compound, space group, case, method, remark, result, experimental value
ordered Cd0.5Hg0.5S0.5Se0.5, P3m1, -, GGA-PBEsol, without LO-TO splitting, top zone-centre optical mode 281 1/cm, -
zinc-blende AlP, -, applied [110]–[001] shear of +1.5%, GGA-PBEsol, -, strain energy per atom 0.858 meV/atom; shear component of the stress tensor 0.895 GPa, -
In2YCsBr6, R3, -, GGA-PBEsol, -, frequency of the lowest Γ-point optical mode (negative values denote imaginary frequencies) 28.69 1/cm; average ε_∞ 3.906; mean long-wavelength refractive index 1.976, -
ordered LiMg0.5Zn0.5Sb, P-4m2, -, mBJ, -, reciprocal of the direction-averaged inverse hole effective mass 0.248 m_e, -
AgPd5Si, P4/mmm, -, PET-OMat-S (machine-learned potential), -, elastic tensor component C44 44.99 GPa; ν_VRH 0.359; aggregate compressional wave velocity V_P 4.464 km s⁻¹; transverse acoustic velocity v_T in polycrystalline form 2.095 km s⁻¹; Θ_D (elastic) 279.8 K, -
SnSrK2S4, I-42m, -, GGA-PBEsol, -, E_form -1.23 eV/atom, -
Ti2TaMo3, P4mm, -, r²SCAN, -, "N(E) within ~0.2 eV of E_F 1.097 states/eV per atom; Drude plasma energy ħω_p averaged over directions 5.488 eV; basal-plane Drude plasma energy ħω_p 6.298 eV; bare c-axis plasma frequency ω_p,c 3.318 eV; directionally averaged resistivity–mean free path product 7.226 10⁻¹⁶ Ω m²; ρλ figure of merit for basal-plane transport 5.523 10⁻¹⁶ Ω m²", -
SnIrRuMg, Imm2, -, r²SCAN+SOC, -, N(E) within ~0.4 eV of E_F 0.418 states/eV per atom, -
vacancy-ordered double perovskite SnRb2Cl6, Fm-3m, uniaxially strained by +1% along [001], GGA-PBEsol, -, frequency of the lowest Γ-point optical mode (negative values denote imaginary frequencies) 10.58 1/cm; average ε_∞ 2.953; mean long-wavelength refractive index 1.718; n_e − n_o -0.001, unstrained SnRb2Cl6 (Fm-3m): refractive index 1.658 (at 589 nm)
AlYO3, Imma, uniaxially strained by -3% along [100], GGA-PBEsol, -, frequency of the lowest Γ-point optical mode (negative values denote imaginary frequencies) 105.8 1/cm; average ε_∞ 4.267; mean long-wavelength refractive index 2.066, "unstrained AlYO3 (Pnma): refractive index 1.938 (at 589 nm); unstrained AlYO3 (orthorhombic distorted perovskite (Pbnm), Pnma): electronic permittivity 3.625 (single crystal, along b, 300 K, spectroscopic ellipsometry)"
Ga2AgHf3, P4/mmm, -, PET-OMat-S (machine-learned potential), -, E_form -0.27 eV/atom, -
RhMgSi, P-62m, -, TM, doubtful: it includes the strain energy of another functional's geometry, E_form -0.57 eV/atom, -
ZnRh2Si, P4/mmm, -, HSE, without LO-TO splitting, top zone-centre optical mode 387 1/cm, -
HfTa2Pt2S10, C2/m, +1.5% biaxial strain in the (100) plane, r²SCAN, -, N(E) within ~0.4 eV of E_F 0.312 states/eV per atom, -
ZnRhIrTa, Imm2, -, GGA-PBEsol, -, N(E) within ~0.4 eV of E_F 0.307 states/eV per atom, -
NiMnF6, R-3, -, GGA-PBEsol, -, frequency of the lowest Γ-point optical mode (negative values denote imaginary frequencies) 127.6 1/cm, -
VW3NbC5, P3m1, -, WC, doubtful: it includes the strain energy of another functional's geometry, E_form -0.22 eV/atom, -
CdZnMg4S6, C2/m, -, r²SCAN, without LO-TO splitting, top zone-centre optical mode 379 1/cm, -
AlCu2Mo, P2/m, -, SevenNet-l3i5 (machine-learned potential), -, V/N 13.9 Å3/atom, -
Ca2Pd3In, R-3m, -, HSE, -, N(E) within ~0.2 eV of E_F 0.376 states/eV per atom, -
In3CdBa, I4mm, -, GGA-PBEsol, -, ρλ figure of merit for basal-plane transport 15.24 10⁻¹⁶ Ω m²; ν_VRH 0.305; aggregate compressional wave velocity V_P 3.102 km s⁻¹; transverse acoustic velocity v_T in polycrystalline form 1.644 km s⁻¹; Θ_D (elastic) 179.3 K, -
NBrCl, P-1, "+2.4% biaxial strain in the (100) plane, other dimensions held", HSE06+D3, -, nearest-neighbor distance averaged over all atoms 1.951 angstrom; minimum first-shell distance around Cl 2.375 angstrom; maximum distance from Cl to its first-shell neighbors 2.375 angstrom, -
MgCd3S3Se, P3m1, -2.4% biaxial strain in the (0001) plane, SCAN0, -, computed direct band gap 2.790 eV, -
CdI2-type VI2, P-3m1, -1.5% uniaxial strain along [1-100], DFT-LDA, without LO-TO splitting, top zone-centre optical mode 211 1/cm, -